[DFT-PBE] YSc2In2N5 (space group R3m): a = 3.329 Å, unit-cell edge length c = 39.90 Å, calculated density = 6.226 g/cm3, average nearest-neighbor distance = 2.314 Å, minimum first-shell coordination distance d_min of Sc = 2.272 Å, maximum first-shell Sc–neighbour separation r_max = 2.325 Å
[DFT-PBEsol] α-zirconium monosilicide (space group Pnma), +3% biaxial strain in the (001) plane: a = 7.153 Å, b-axis lattice constant = 3.885 Å, unit-cell edge length c = 5.199 Å, calculated density = 5.485 g/cm3, average nearest-neighbor distance = 2.615 Å, minimum first-shell coordination distance d_min of Si = 2.504 Å [measured: ZrSi (Pnma): a = 6.993, b = 3.784, c = 5.3 Å (powder, Debye-Scherrer XRD, on the paper's own axes); unstrained ZrSi (FeB type, Pnma): density = 5.65 g/cm³ (x-ray)]